{"compound": "CoNiCu2", "space_group": "P3m1", "system": "-2.4% biaxial strain in the (0001) plane, other dimensions held", "method": "EAM (force field)", "energy relative to the unstrained cell [meV/atom]": 16.58, "mean in-plane stress, positive in tension [GPa]": -10.31}
{"compound": "cubic NaBaTiBiO₆", "space_group": "F-43m", "method": "GGA-PBEsol", "volume [Å³/atom]": 13}
{"compound": "trigonal Hg₆S₅Se", "space_group": "P3m1", "method": "PET-MAD-S 1.6 (machine-learned potential)", "lowest optical phonon at the zone centre (negative if imaginary) [cm⁻¹]": 14.89}
{"compound": "orthorhombic In₂NP", "space_group": "Pmc2₁", "system": "+1% uniaxial strain along [100]", "method": "GGA-PBEsol", "lowest optical phonon at the zone centre (negative if imaginary) [cm⁻¹]": 58.23}
{"compound": "ordered Al₀.₅In₀.₂₅Ga₀.₂₅Te₀.₂₅Se₀.₇₅", "system": "two-dimensional (2D) nanosheet, -1% biaxial strain in its plane", "method": "PET-OMat-S (machine-learned potential)", "energy relative to the unstrained cell [meV/atom]": 1.610, "mean in-plane stress, positive in tension [N/m]": -0.777}
{"compound": "trigonal YAlN₂", "space_group": "P3m1", "method": "GGA-PBEsol", "remark": "without LO-TO splitting", "highest zone-center phonon frequency [cm-1]": 705}
{"compound": "cubic ScPb₂TaO₆", "method": "r2SCAN+rVV10", "remark": "doubtful: it includes the strain energy of another functional's geometry", "formation energy [eV/atom]": -2.7}
{"compound": "tetragonal Cu₂GaBSe₄", "space_group": "I-4", "method": "PET-OMAD-S (machine-learned potential)", "formation energy [eV/atom]": -0.3}
{"compound": "LaAgZn", "space_group": "P-6m2", "method": "GGA-PBE", "density [g/cm³]": 7.228, "mean distance to the nearest neighbour [Å]": 2.931, "lattice constant a [Å]": 4.757, "lattice constant c [Å]": 3.659, "mean distance from the Zn site to its 3 nearest neighbours [Å]": 2.747}
{"compound": "tetragonal LaBiAl₂O₆", "space_group": "P4₂/mcm", "system": "+1.5% uniaxial strain along [100], other dimensions held", "method": "GGA-PBEsol", "energy relative to the unstrained cell [meV/atom]": 2.402, "uniaxial stress, positive in tension [GPa]": 5.161}
{"compound": "orthorhombic HfMoP₂", "space_group": "Imm2", "method": "GGA-PBE", "density of states within about 0.2 eV of the Fermi level [states/eV per atom]": 0.199, "mean Fermi velocity [10⁵ m/s]": 2.949}
{"compound": "tetragonal TiWO₄", "space_group": "I-4m2", "system": "-1.5% biaxial strain in the (001) plane", "method": "r²SCAN", "strain normal to the (001) plane [%]": 0.628}
{"compound": "monoclinic ordered Sc₀.₆In₀.₄N", "space_group": "C2/m", "system": "-2.25% uniaxial strain along [001], other dimensions held", "method": "PET-OMat-S+D3(BJ) (machine-learned potential)", "energy relative to the unstrained cell [meV/atom]": 6.846, "uniaxial stress, positive in tension [GPa]": -8.430}
{"compound": "rhodium", "system": "at 9 GPa", "method": "PET-OMat-S (machine-learned potential)", "volume [Å³/atom]": 14, "measured": "Rh (Fm-3m) at ambient pressure: volume = 13.75 Å³/atom (diffraction)"}
{"compound": "zinc selenide", "system": "+2.4% biaxial strain in the (001) plane", "method": "GGA-PBEsol", "mean electron effective mass [m_e]": 0.09, "measured": "unstrained ZnSe (cubic, F-43m): electron mass = 0.16 m_e"}
{"compound": "B2 YZn", "method": "GGA-PBE", "elastic constant C44 [GPa]": 43.30, "Poisson's ratio (Hill average)": 0.268, "longitudinal speed of sound in a polycrystal [km/s]": 4.325, "transverse speed of sound in a polycrystal [km/s]": 2.436, "elastic Debye temperature [K]": 283.9, "measured": "C44 = 47.3 GPa (single crystal, single-crystal measurement), Debye temperature = 306.8 K (single crystal, from elastic constants, single-crystal elastic constants)"}